Calculated properties

compound & symmetry & case & functional & remark & result & experiment \\
\hline
BiEr$_{2}$S$_{2}$ & I4/mmm, No. 139 & - & SevenNet-l3i5 (machine-learned potential) & doubtful: it relaxed to a cell whose proportions differ from the given one's by over 8% & enthalpy of formation -1.3 eV atom⁻¹ & - \\
Ir$_{3}$Si & I4/mcm, No. 140 & - & PBEsol & - & average volume per atom 14 Å³ per atom & - \\
Bi$_{3}$In$_{3}$S$_{2}$Se$_{2}$Te$_{5}$ & Cm, No. 8 & - & MGGAC & - & CBM effective mass 0.92 mₑ & - \\
ordered Sc$_{0.5}$In$_{0.25}$Al$_{0.25}$N & P4mm, No. 99 & +2.25% biaxial strain in the (001) plane & PET-OMat-S (machine-learned potential) & - & average volume per atom 12 Å³ per atom & - \\
Cu2Co2PtNi & P4/mmm & +1% biaxial strain in the (001) plane & WC & - & N(E) within ~0.2 eV of E$_{F}$ 1.190 states/eV per atom; spin polarisation in the vicinity of the Fermi level -71.22 %; largest local magnetic moment (spin contribution) 1.671 μ_B; strain-induced change in total energy 1.404 meV/atom; mean biaxial stress (tension positive) 1.109 GPa & - \\
ordered BeCd$_{0.5}$Hg$_{0.5}$S$_{2}$ & I-4, No. 82 & - & MACE-MPA-0+D3(BJ) (machine-learned potential) & - & lowest optical phonon frequency at Γ (imaginary shown as negative) 58.36 cm^-1 & - \\
HfPtSe$_{6}$Ti & P312, No. 149 & - & r²SCAN & - & CBM effective mass 1.11 mₑ & - \\
As$_{2}$Mg$_{4}$O & I4/mmm, No. 139 & - & PBEsol & without LO-TO splitting & highest Γ-point phonon frequency 513 cm^-1 & - \\
ordered In$_{0.5}$Ga$_{0.5}$AsO$_{4}$ & Immm, No. 71 & - & HSE06 & - & max. Γ phonon freq. (computed cell) 841.1 cm^-1; ΔE$_{mix}$ vs. Cmmm GaAsO$_{4}$ and Cmmm InAsO$_{4}$ 22.32 meV/atom & - \\
CLaSi$_{2}$W$_{2}$ & P4/mmm, No. 123 & - & PET-OMAD-S (machine-learned potential) & - & enthalpy of formation -0.4 eV atom⁻¹ & - \\
Ni2GeO4 & Fd-3m & +1% biaxial strain in the (001) plane & HSE06 & - & density 5.991 g/cm³; average distance from each atom to its closest neighbor 1.858 angstrom; shortest Ni nearest-neighbour distance 2.051 angstrom; maximum first-shell bond length around nickel 2.078 angstrom; (001) out-of-plane strain -0.949 % & - \\
ordered Cs$_{1.5}$Na$_{1.5}$H$_{2}$F & Amm2, No. 38 & - & SevenNet-l3i5 (machine-learned potential) & doubtful: the cell and its end members may not have kept one structure & ΔE$_{mix}$ vs. I4/mmm Cs$_{3}$H$_{2}$F and I4/mmm Na$_{3}$H$_{2}$F 136.2 meV/atom & - \\
Cl$_{5}$Fr$_{2}$NbSe & I4mm, No. 107 & +3% uniaxial strain along [001], other dimensions held & r²SCAN & - & calculated band gap 2.0 eV & - \\
HfN$_{3}$TiW & I4mm, No. 107 & - & PBEsol & - & enthalpy of formation -1.3 eV atom⁻¹ & - \\
MgO$_{3}$Zn$_{2}$ & P-4m2, No. 115 & - & HISS+SOC & - & calculated band gap 3.9 eV & MgO3Zn2 (alloy, P63mc): band gap 3.99 eV (film, optical transmission) \\
Sc3Ga & I4/mmm & - & r²SCAN & - & N(E) within ~0.2 eV of E$_{F}$ 0.773 states/eV per atom; average Fermi velocity 1.899 10⁵ m/s; Drude plasma energy ħω_p averaged over directions 2.053 eV; unscreened plasma frequency along c 1.764 eV; direction-averaged ρλ 33.16 10⁻¹⁶ Ω m²; ab-plane ρ × λ 29.29 10⁻¹⁶ Ω m² & - \\
hexagonal FeGe & P6/mmm & -3.6% uniaxial strain along [1-100], other dimensions held & PBEsol & - & N(E) within ~0.2 eV of E$_{F}$ 0.738 states/eV per atom; spin polarisation in the vicinity of the Fermi level -59.43 %; largest local magnetic moment (spin contribution) 1.485 μ_B; strain-induced change in total energy 18.58 meV/atom; uniaxial tensile stress (negative in compression) -12.58 GPa & unstrained FeGe (hexagonal, P6/mmm): ordered moment 1.67 μB (for Fe, 4.2 K) \\
NiO$_{2}$Sn & P6$_{3}$/mmc, No. 194 & - & PBEsol & not the ground state; doubtful & Hill shear modulus 46.22 GPa; aggregate Young's modulus Y (VRH) 125.9 GPa; elastic stiffness c11 212.7 GPa; elastic stiffness c12 136.5 GPa; elastic stiffness c13 88.38 GPa; elastic stiffness c33 321.9 GPa & - \\
IrS2 & P42/mnm & - & r²SCAN & - & N(E) within ~0.2 eV of E$_{F}$ 0.850 states/eV per atom & - \\
CdPbS$_{3}$Sn & P3m1, No. 156 & -1.5% biaxial strain in the (0001) plane & HSE06 & - & lowest optical phonon frequency at Γ (imaginary shown as negative) 44.43 cm^-1 & - \\
ordered CsAcSe$_{0.5}$S$_{1.5}$ & Pm, No. 6 & +1.6% uniaxial strain along [100], other dimensions held & r²SCAN & - & lowest optical phonon frequency at Γ (imaginary shown as negative) 40.30 cm^-1; average ε$_{∞}$ 4.170; n$_{∞}$ (orientational average) 2.042 & - \\
AuBO$_{2}$ & Fmmm, No. 69 & - & N12 & doubtful & CBM effective mass 0.80 mₑ & - \\
CaPdSn & P4/nmm, No. 129 & - & HSE06 & - & N(E) within ~0.2 eV of E$_{F}$ 0.498 states/eV per atom & - \\
AlGa$_{2}$Sb$_{5}$Y$_{2}$ & R3m, No. 160 & - & r2SCAN+D3(BJ) & - & directionally averaged hole effective mass (harmonic mean) 0.243 mₑ & - \\
CuKNa$_{4}$O$_{2}$Se & P4/mmm, No. 123 & - & r²SCAN & doubtful & directionally averaged hole effective mass (harmonic mean) 2.152 mₑ & - \\
Br$_{6}$PoRb$_{2}$ & I4/m, No. 87 & - & HSE06 & without LO-TO splitting & highest Γ-point phonon frequency 175 cm^-1 & - \\
H$_{2}$SeSr$_{2}$ & I4/mmm, No. 139 & - & r²SCAN & without LO-TO splitting & highest Γ-point phonon frequency 959 cm^-1 & - \\
GeIrZr & P-6m2, No. 187 & - & HISS+SOC & - & calculated band gap 0.0 eV & GeIrZr (Pnma): band gap 0 eV (a metal, no gap) \\
CdMg$_{2}$Te$_{6}$Zn$_{3}$ & P3m1, No. 156 & - & mTASK & - & N(E) within ~0.4 eV of E$_{F}$ 0.233 states/eV per atom & - \\
Ca$_{4}$LaMg & P4/mmm, No. 123 & on the lattice of SrCa4Mg & r²SCAN & - & average distance from each atom to its closest neighbor 3.726 angstrom; average of the 12 shortest interatomic distances from the La site 3.985 angstrom & - \\
Cu$_{3}$Sn & P6$_{3}$/mmc, No. 194 & -1.5% biaxial strain in the (11-20) plane & PBEsol & - & lowest optical phonon frequency at Γ (imaginary shown as negative) 82.00 cm^-1 & - \\
Mg2PtSn & P4/mmm & - & vdW-DF3-opt2 & - & N(E) within ~0.2 eV of E$_{F}$ 0.392 states/eV per atom & - \\